Simulation summary

Within r2SCAN with spin–orbit coupling, rock-salt strontium oxide (Fm-3m) is found to have a r2SCAN gap with the coupling of 3.78 eV. Experimentally, SrO (Fm-3m) has a band gap of 6.1 eV (rocksalt, powder, O K-edge XES and XAS).

Within r2SCAN+rVV10 shifted to the HSE06 gap, monoclinic Ca4SiBr4 (C2/m) is found to have a refractive index at 589 nm (at 26° from a) of 2.70, a refractive index at 589 nm (at 55° from c) of 2.82 and a refractive index at 589 nm (along b) of 2.89.

Pd5AgGe2 (Immm) was studied in DFT-r2SCAN, where its unscreened plasma energy of free electrons equals 4.66 eV, its least unscreened plasma energy over polarisations equals 4.13 eV, its plasmonic quality −ε1/ε2 at 633 nm equals 0.32, its sunlight absorbed by an opaque piece equals 38 %, its daylight through a 10 nm film equals 30 % and its width of hyperbolic range equals 0.00 eV.

Ba2Au4Zn3Bi (P-4m2) was studied in DFT-r2SCAN, where its field gradient Vzz (Ba) equals 1.15 ×10²¹ V/m², its field gradient's asymmetry (Ba) equals 0.39, its quadrupole coupling size (Ba) equals 6.55 MHz, its highest NQR line (Ba) equals 3.36 MHz, its field gradient Vzz (Bi) equals -29.7 ×10²¹ V/m² and its field gradient's asymmetry (Bi) equals 0.00.

orthorhombic Ca2Co2SiC (Immm) was studied in DFT-r2SCAN, where its elastic constant (C44) equals 15.8 GPa, its elastic constant (C55) equals 30.6 GPa and its elastic constant (C66) equals 59.7 GPa.

rhombohedral K6InSn2 (R-3m) was studied in DFT-r2SCAN, where its electrons per atom (filled shells, Sn 5s) equals 1.6, its band centre from the Fermi level (filled shells, Sn 5s) equals -6.85 eV, its electrons per atom (filled shells, Sn 5p) equals 3.5 and its band centre from the Fermi level (filled shells, Sn 5p) equals -1.39 eV.

Within DFT-r2SCAN, tetragonal HfZrRh (P4/nmm) is found to have a colour CIELAB (L*) of 81, a colour CIELAB (a*) of -3, a colour CIELAB (b*) of 6 and a colour CIELAB (C*) of 7.

orthorhombic Sr2SmCu2GaO7 (Ima2) was studied in r2SCAN+U (remark: 4f levels left out), where its energy above hull equals 0.0 meV/atom, its density equals 6.15 g/cm³ and its net moment without 4f moments equals 0.00 μB per formula unit.

monoclinic Ti3Mn8In (Cm) was studied in DFT-r2SCAN, where its volume equals 14.8 Å³ per atom.

Within DFT-r2SCAN, tetragonal ordered LaNi2Sb0.5As1.5 (P-4m2) is found to have an energy of formation of -0.84 eV per atom.

Within r2SCAN+rVV10, monoclinic NaW2O2F9 (P2/c) is found to have an electrons per atom (filled shells, W 5d) of 2.9, a band centre from the valence band top (filled shells, W 5d) of -3.76 eV, an electrons per atom (filled shells, O 2p) of 4.5, a band centre from the valence band top (filled shells, O 2p) of -0.97 eV, an electrons per atom (filled shells, F 2p) of 5.5 and a band centre from the valence band top (filled shells, F 2p) of -2.46 eV.

triclinic Fe(C3H6O)2(SCN)2 (P-1) was studied in r2SCAN+rVV10, where its magnetisation equals 0.16 T.

Within r2SCAN+U, SrCu2F6 (C2/m) is found to have an energy of formation of -2.65 eV per atom.

monoclinic Sc3Mg7 (C2/m) was studied in DFT-r2SCAN, where its bulk modulus equals 46 GPa.

rhombohedral ordered Cs0.5Rb0.5InI4 (R-3) was studied in r2SCAN+rVV10, where its mean Bader basin volume (Cs) equals 44.5 Å³, its mean Bader basin volume (Rb) equals 31.4 Å³, its mean Bader basin volume (In) equals 21.7 Å³ and its mean Bader basin volume (I) equals 56.2 Å³.

trigonal NaPbScCl6 (P-31c) was studied in r2SCAN+rVV10 shifted to the HSE06 gap, where its refractive index at 589 nm (across c) equals 1.92 and its refractive index at 589 nm (along c) equals 1.84.